Computed values

| Compound | Space group | Case | Theory | Remark | Result | expt. |
|---|---|---|---|---|---|---|
| tetragonal indium bismuth telluride (In3BiTe4) | No. 139 | - | PET-OMat-S (machine-learned potential) | - | energy of formation -0.25 eV/atom | - |
| tetragonal silver copper indium telluride (AgCuIn2Te4) | No. 82 | under an applied pressure of 4 GPa | HSE | - | theoretical band gap 1.20 eV | - |
| costibite (cobalt antimony sulfide) | - | - | PBEsol+DMFT | - | largest lasting moment of a d shell in the paramagnet 0.060 μB; largest instantaneous moment of a d shell 1.336 μB; mass enhancement of the quasiparticles 1.257 | - |
| tetragonal molybdenum ruthenium silicide (MoRu3Si2) | No. 123 | - | HSEsol | - | density of states within about 0.2 eV of the Fermi level 0.272 states/eV per atom | - |
| HfZrC | P3m1 | - | GAM | - | elastic Debye temperature 334.2 K | - |
| rhombohedral BaSiF6 (barium hexafluorosilicate) | No. 166 | +1% [0001] uniaxial strain | r²SCAN+SOC | - | energy relative to the unstrained cell 0.484 meV/atom; uniaxial stress, positive in tension 1.166 GPa | - |
| CsCdTlCl6 | P312 | - | GGA-PBEsol | - | volume 33.9 Å³/atom | - |
| cubic hafnium tin oxide (Hf3SnO8) | No. 215 | - | r²SCAN+rVV10 | - | theoretical smallest direct gap 4.703 eV | - |
| monoclinic Ag2HgCl2Br2 | No. 5 | under +2.25% shear between [001] and [010] | GGA-PBEsol | - | energy relative to the unstrained cell 0.224 meV/atom; shear stress 0.110 GPa | - |
| LaSeF | P63/mmc | - | HISS+SOC | - | theoretical smallest direct gap 2.847 eV | band gap = 2.81 eV (powder, diffuse reflectance) |
| tetragonal strontium ruthenium phosphide (SrRuP) | No. 129 | (001)-plane biaxial strain: -0.8% | HSE | - | volume 24.0 Å³/atom | - |
| rhombohedral Ba-Cu-Al compound BaCu2Al | No. 166 | - | DFT-LDA | - | density of states within about 0.2 eV of the Fermi level 0.527 states/eV per atom; mean Fermi velocity 5.520 10⁵ m/s | - |
| L10 PtMn | - | - | TM | - | net moment 0.00 μB/atom | - |
| tetragonal Mo-Ir-Al compound MoIr4Al5 | No. 123 | - | PBEsol+DMFT | - | theoretical band gap 0.00 eV | - |
| RbBa2TaO5 | Immm | - | HSE | - | elastic Debye temperature 304.9 K | - |
| orthorhombic Sr-Rh-Ni compound SrRhNi | No. 74 | - | r²SCAN | - | electron-phonon coupling constant λ 0.259; electrons' mean free path at 300 K 7.216 nm | - |
| ScInPbBr6 | P312 | - | GGA-PBEsol | without LO-TO splitting | top optical phonon 222 cm-1 | - |
| tetragonal Sb4AlN5 | No. 119 | - | r²SCAN | doubtful: two programs disagree under PBEsol | energy of formation 0.44 eV/atom | - |
| cubic sodium bismuth sulfide (Na3BiS4) | No. 217 | - | PET-MAD-S 1.6+D3(BJ) (machine-learned potential) | - | volume 22.6 Å³/atom | - |
| tetragonal Fe-Cu-Pt compound FeCu5Pt2 | No. 139 | - | r²SCAN | not the ground state | energy of formation -0.13 eV/atom | - |
| tetragonal Ag-Al compound Ag5Al | No. 123 | - | EAM (force field) | without LO-TO splitting | top optical phonon 243 cm-1 | - |
| rhombohedral lanthanum scandium selenide (LaScSe2) | No. 160 | - | HSE | - | volume 24.1 Å³/atom | - |
| rhombohedral barium bismuth sulfide (BaBi2S4) | No. 166 | - | rVV10 | without LO-TO splitting | top optical phonon 252 cm-1 | - |
| rhombohedral zirconium niobium nitride (ZrNb2N3) | No. 155 | - | r²SCAN | - | energy of formation -1.48 eV/atom | - |